Computed values

| formula | symmetry | case | functional | remark | volume [Å³ per atom] | lab value |
|---|---|---|---|---|---|---|
| monoclinic Ba1 Cl1 I1 | No. 12 | - | r2SCAN+rVV10 | - | 41.4 | - |
| rhombohedral intermetallic TiAg | No. 166 | - | r²SCAN | - | 17.0 | TiAg (P4/mmm): volume = 17.17 Å³/atom (diffraction) |
| orthorhombic SrCaInN (strontium calcium indium nitride) | No. 63 | - | SevenNet-l3i5 (machine-learned potential) | - | 24.2 | - |
| orthorhombic Bi2 N2 O1 S1 Th4 | No. 21 | (100) biaxial strain, ε = +0.5% | PBEsol | - | 22.8 | - |
| cubic intermetallic VCu3 | No. 225 | - | SOGGA11 | - | 13.2 | - |
| orthorhombic intermetallic InRuGa | No. 63 | - | PET-OMat-S (machine-learned potential) | - | 17.2 | - |
| rhombohedral intermetallic Fe4ZnGa3 | No. 166 | ε_[1-100] = -1.6%, uniaxial | PBEsol | - | 11.6 | - |
| wurtzite AlAs | No. 186 | ε_[0001] = +1%, uniaxial | PET-MAD-S 1.6 (machine-learned potential) | - | 23.1 | unstrained AlAs (F-43m): volume = 22.67 Å³/atom (diffraction) |
| rhombohedral C1 Mo1 N1 Ti1 | No. 160 | external pressure of 3 GPa | r²SCAN | - | 9.9 | - |
| tetragonal intermetallic TaZn | No. 129 | - | PBEsol | - | 16.3 | - |
| trigonal Ge5 S5 Se1 Sn1 | No. 156 | (10-10) biaxial strain, ε = -1.5% | PBEsol | doubtful: the cells may differ in a second way, such as a distortion that only some of them made, so their differences needn't come from the stated change | 20.3 | - |
| cubic MoF6 (molybdenum fluoride) | No. 229 | external pressure of 6 GPa | r2SCAN+D3(BJ) | - | 14.6 | MoF6 (Pnma) at ambient pressure: volume = 14.16 Å³/atom (diffraction) |